Q: What does r2SCAN meta-GGA give for Tl$_{2}$PbZrSe$_{4}$ (C2/c)?
A: The volume per atom is 28.8 Å³ per atom.
When Tl2PbZrSe4 (C2/c) is measured, the volume is 27.93 Å³/atom (296 K, diffraction).

Q: What does r2SCAN+rVV10 with independent particles and G0W0's gap give for kesterite CZGS (I$\bar{4}$) (gap: G0W0, wavelength: 248, thickness: 500)?
A: The polarization-dependent absorption edge shift is 0.09 eV, the absorption coefficient at 248 nm is 58.85 per μm, the photovoltaic efficiency limit for an absorber thickness of 500 nm is 29.0 % and the independent-particle electronic dielectric constant is 7.85.
Measurements on Cu2ZnGeS4 (phase not stated) find an electronic permittivity of 6.3 (Sellmeier extrapolation to infinite wavelength, spectroscopic ellipsometry).

Task: estimate the r2SCAN+rVV10 result for the (013) surface of InGaP2S8 (P222) (remark: may be polar).
Answer: surface energy 0.31 J/m^2

Q: What does AMSET without the carriers' screening of phonons (r2SCAN's bands fitted to HSE06's, with spin-orbit coupling) give for CdInPSe (R3m)?
A: The AMSET-calculated hole mobility μ$_{h}$ at 600 K is 25 cm²/Vs, the p-type PF_max (AMSET, 600 K) is 19.5 μW/(cm K²), the Seebeck coefficient calculated with AMSET at 600 K and a hole concentration of 10¹⁹ cm⁻³ is 402 uV/K, the ZT_max (p-type, T = 600 K, κ$_{ph}$ assumed) is 0.62, the AMSET hole mobility along the second-best axis at 600 K is 29 cm²/Vs and the Fröhlich scattering rate for holes in the pristine material at 600 K is 98.3 per ps.

Task: estimate the r2SCAN meta-GGA result for the (10-14) surface of TiCrC2 (R-3m).
Answer: E$_{vac}$ − E$_{F}$ 4.28 eV

Task: estimate the r2SCAN meta-GGA result for NiGaAlO$_{4}$ (Imma).
Answer: maximum local magnetic moment 1.63 μ_B, μ_0M_s 0.00 T and lowest energy among non-FM spin configurations, referenced to FM -12 meV per magnetic atom

Q: What does r2SCAN meta-GGA give for BeCdSn$_{2}$As$_{4}$ (I$\bar{4}$)?
A: The shear modulus μ is 34 GPa and the elastic modulus is 86 GPa.

Task: estimate the r2SCAN meta-GGA result for cadmium metagermanate (C2/c).
Answer: highest principal lattice thermal conductivity (LTC) at 300 K from an r2SCAN phonon BTE calculation 4.60 W/m·K

Task: estimate the HSE06 hybrid DFT result for Ba$_{2}$TiSnO$_{6}$ (Fm$\bar{3}$m).
Answer: computed bandgap 4.48 eV

Task: estimate the r2SCAN meta-GGA result for Ag2ZnSiTe3S (Cm).
Answer: highest principal lattice thermal conductivity (LTC) at 300 K from an r2SCAN phonon BTE calculation 0.97 W/m·K

Q: What does r2SCAN meta-GGA give for Fe$_{7}$Co (Im$\bar{3}$m)?
A: The maximum local magnetic moment is 2.82 μ_B, the μ_0M_s is 2.55 T, the unsigned degree of spin polarisation at E$_{F}$ is 64 % and the lowest energy among non-FM spin configurations, referenced to FM is 180 meV per magnetic atom.

Task: estimate the the Boltzmann equation for a metal (on r2SCAN's electron-phonon coupling, with PBEsol's spin-orbit correction) result for YHf$_{2}$N$_{3}$ (P$\bar{3}$m1).
Answer: electronic mean free path ℓ at T = 300 K from r²SCAN, with any spin–orbit coupling correction included 6.9 nm, r2SCAN electron-phonon resistivity at 300 K, SOC-corrected where applicable 15.62 uOhm cm, electrical resistivity of a square nanowire 8 nm wide at 300 K (r2SCAN, with any SOC correction) 28.5 uOhm cm, Drude relaxation time at 300 K (r2SCAN, with any spin-orbit correction) 6.8 fs, electrical resistivity anisotropy ratio (max/min) 1.05 and smallest principal value of the phonon-limited resistivity tensor at 300 K 15.11 uOhm cm